Task: estimate the DFT-PBEsol result for Rb2KPdCl4F2 in C2/m.
Answer: mean atomic volume 24.9 A^3/atom

Task: estimate the DFT-PBEsol result for Ga2AlAs3 in P3m1.
Answer: mean atomic volume 22.8 A^3/atom

Task: estimate the DFT-r2SCAN result for Ba4Zn2As3P in Cm.
Answer: E_form -1.15 eV/atom

Q: What does rev-vdW-DF2 give for SrPdSb in P-6m2 (+3% uniaxial strain along [1-100]) (remark: without LO-TO splitting)?
A: The highest optical phonon frequency at Γ is 179 1/cm.

Q: What does PET-OMAD-S (machine-learned potential) give for In3P2As in C222?
A: The G_Hill is 29.39 GPa, the Young's modulus (Voigt–Reuss–Hill average) is 75.99 GPa, the Poisson's ratio (Voigt–Reuss–Hill average) is 0.293, the Vickers hardness predicted by an empirical model is 4.438 GPa, the isotropic aggregate VP is 4.451 km/s and the shear sound speed (polycrystalline) is 2.410 km/s.

Task: estimate the DFT-PBEsol result for In4AlP5 in Imm2.
Answer: conduction-band effective mass 0.08 mₑ

Task: estimate the DFT-r2SCAN result for CaScZn4 in F-43m (on the lattice of CaYZn4).
Answer: N(E) within ~0.2 eV of EF 0.485 states/eV per atom, orientationally averaged unscreened plasma frequency 4.889 eV and direction-averaged resistivity scaling figure of merit (ρ0λ) 12.73 10⁻¹⁶ Ω m²

Q: What does DFT (LDA) give for CuBC4N4 in P-43m (+1.2% biaxial strain in the (111) plane)?
A: The strain energy is 0.491 meV/atom and the mean in-plane stress σ∥ (positive = tensile) is 0.562 GPa.

Q: What does r2SCAN+D3(BJ) give for HfZrTa2Se8 in C2/m?
A: The E_form is -1.20 eV/atom.

Task: estimate the DFT-r2SCAN result for Ba2Br5 in Ibam.
Answer: mean atomic volume 33.2 A^3/atom

Q: What does HISS give for Ag4SrP2 in R-3m (remark: doubtful)?
A: The calculated minimum direct energy gap is 0.213 eV.

Q: What does DFT-HSE06 give for SrMg2As2 in I4/mmm?
A: The E_form is -0.98 eV/atom.

Task: estimate the mBEEF result for Cu2CrInO4 in C2/m (remark: not the ground state; doubtful: it includes the strain energy of another functional's geometry).
Answer: E_form -1.48 eV/atom

Q: What does r2SCAN+rVV10 give for GeSnS2Se2 in Pm?
A: The calculated density is 4.964 g/cm3, the average nearest-neighbor distance is 2.516 angstrom, the unit-cell edge length a is 6.057 angstrom, the cell parameter along the b axis is 3.626 angstrom, the unit-cell edge length c is 6.297 angstrom and the interaxial angle β in the conventional cell is 90.14 degrees.

Q: What does PBEsol+D3(BJ) give for MgB2O4 in Cccm (remark: doubtful: it includes the strain energy of another functional's geometry)?
A: The E_form is -2.52 eV/atom.

Q: What does DFT-r2SCAN give for Cs2SbO3F in I4mm?
A: The calculated density is 5.859 g/cm3, the average nearest-neighbor distance is 2.242 angstrom, the unit-cell edge length a is 4.029 angstrom, the unit-cell edge length c is 15.88 angstrom and the average of the 9 shortest interatomic distances from the Cs site is 3.100 angstrom.

Q: What does DFT-PBEsol give for ordered SnSe0.25Te0.75 in Pmmm?
A: The mean atomic volume is 29.8 A^3/atom.

Task: estimate the DFT (LDA) result for B5P2AsBi2 in C2.
Answer: calculated band gap 0.98 eV

Q: What does DFT-PBEsol give for PtIn4 in Pm-3m?
A: The mean atomic volume is 27.2 A^3/atom.

Q: What does RPA@r2SCAN give for PbSe in I4/mmm?
A: The E_form is -0.64 eV/atom.
Experimentally, PbSe (Fm-3m) has a formation enthalpy of -99.26 kJ/mol (powder, oxide-melt solution calorimetry).

Q: What does PET-OMat-S (machine-learned potential) give for NiPt4Al5 in P4/mmm?
A: The G_Hill is 29.52 GPa, the Young's modulus (Voigt–Reuss–Hill average) is 83.85 GPa, the C11 is 176.5 GPa, the C12 is 171.6 GPa, the C13 is 171.2 GPa and the C33 is 200.9 GPa.

Task: estimate the DFT-PBEsol result for Cs2SrCaH6 in Fm-3m.
Answer: total (electronic + ionic) dielectric constant 11.9

Q: What does DFT-r2SCAN give for CuAl2-type FeGe2 (at 3 GPa)?
A: The N(E) within ~0.2 eV of EF is 0.380 states/eV per atom, the spin polarisation in the vicinity of the Fermi level is -3.76 % and the maximum local spin moment is 1.815 μB.
In experiments on FeGe2 (tetragonal Al2Cu type, I4/mcm) at ambient pressure, the ordered moment is 1.2 μB (for Fe).

Q: What does DFT-PBEsol give for CsGaS2 in I4/mcm?
A: The maximum zone-centre vibrational frequency of the computational cell is 361.9 1/cm.

Task: estimate the PET-OMat-S (machine-learned potential) result for Ca2AuZn3 in Cm.
Answer: mean atomic volume 21.6 A^3/atom

Q: What does DFT-PBEsol give for Cs2NaAsBr6 in Fm-3m (remark: without LO-TO splitting)?
A: The highest optical phonon frequency at Γ is 190 1/cm.

Q: What does r2SCAN+SOC give for Nb5Ga in Cmmm?
A: The N(E) within ~0.2 eV of EF is 0.846 states/eV per atom.

Task: estimate the mTASK result for MgTe in F-43m (+2.25% shear strain between [001] and [110]).
Answer: calculated band gap 4.78 eV
In the lab, unstrained MgTe (F-43m) shows a band gap of 3.5 eV (quoted in the Experimental column of Table 1).

Q: What does DFT-PBEsol give for CuGa2AsSe2 in I-4m2?
A: The K0 is 70 GPa.

Task: estimate the DFT-HSE06 result for CoAuIn3 in P3m1 (at 9 GPa).
Answer: N(E) within ~0.2 eV of EF 0.241 states/eV per atom

Task: estimate the HISS result for HfTiSi4C6 in Cm.
Answer: calculated band gap 1.93 eV

Q: What does OFR2 give for KCuC2 in C2/m?
A: The mean atomic volume is 21.6 A^3/atom.
In the lab, KCuC2 (P42/mmc) shows a volume of 22.92 Å³/atom (diffraction).